Simulation summary

M08-SO run on As2Se5 in Fdd2 finished: calculated largest Eg near the Fermi energy = 4.714 eV, calculated ε(lowest unoccupied) − ε(highest occupied) = 4.714 eV
r²SCAN run on HfZrCuSi4(001) in Cmcm, 3.7 Å thick film finished: avg. NN distance rNN = 2.423 Å, vertical distance between the film's topmost and bottommost nuclei = 2.671 Å, shortest interatomic distance = 2.245 Å
PBEsol run on CaMnIrGe2(100) in I-4m2, 4.0 Å thick film finished: electron work function = 3.73 eV
HLE17 run on SiAsS in P-1, ultrathin sheet, 2-layer finished: average electron effective mass = 0.45 m_0
optB88-vdW run on CaSn2S3 in I4/mmm finished: B0 = 57 GPa
r²SCAN run on Cu2GeS3(010) in Imm2, 22.1 Å thick film finished: avg. NN distance rNN = 2.226 Å, vertical distance between the film's topmost and bottommost nuclei = 20.48 Å, shortest interatomic distance = 2.186 Å
GAM run on Pb6Se5Te(010) in C2/m, 6.5 Å thick film (remark: doubtful: it includes the strain energy of another functional's geometry) finished: surface energy = 0.42 J/m2
r2SCAN+D3(BJ)-ATM run on Ti2ZnAl in P4/mmm, neutral missing Ti atom, 32 atoms/cell finished: DOS near EF (about ±0.4 eV) = 0.855 states/eV per atom
PBEsol run on NbFe2In(110) in Fm-3m, 4.3 Å thick film finished: electron work function = 4.26 eV
HSE06 run on Na2H4NiSe2O10 in P-1, P-for-O substitution (site 4 of 5), 1 in every 20 substituted finished: a = 5.585 Å, lattice parameter b = 6.014 Å, unit cell dimension c = 7.609 Å, mean shortest interatomic distance from the doping site = 2.168 Å, relative change in mean atomic volume = 5.733 %
r2SCAN+SOC run on Pt2Au2Cu3 in P-1 finished: DOS near EF (about ±0.2 eV) = 0.391 states/eV per atom
HISS run on MgScIr2Ga2, slab cut parallel to the (11-20) plane, approx. thickness 9 Å, In instead of the outermost Ga finished: calculated band gap = 0.00 eV
r2SCAN+D3(BJ) run on Sc4Pd2CuGa in R-3m, Ge-for-Ga substitution, 1 in every 4 substituted finished: DOS near EF (about ±0.4 eV) = 0.618 states/eV per atom
vdW-DF-cx run on Mg2AuAg in Fm-3m finished: DOS near EF (about ±0.4 eV) = 0.271 states/eV per atom
r2SCAN+rVV10 run on chalcopyrite MgSiAs2 in I-42d finished: calculated largest Eg near the Fermi energy = 1.466 eV, calculated ε(lowest unoccupied) − ε(highest occupied) = 1.466 eV [expt.: band gap 1.83 eV]
HSE06 run on SnSi5C3Ge3 in Pmm2, neutral missing C atom (site 3 of 3), 48-atom supercell, elemental reference states (remark: doubtful: it includes the strain energy of another functional's geometry) finished: defect formation enthalpy ΔHf = 1.10 eV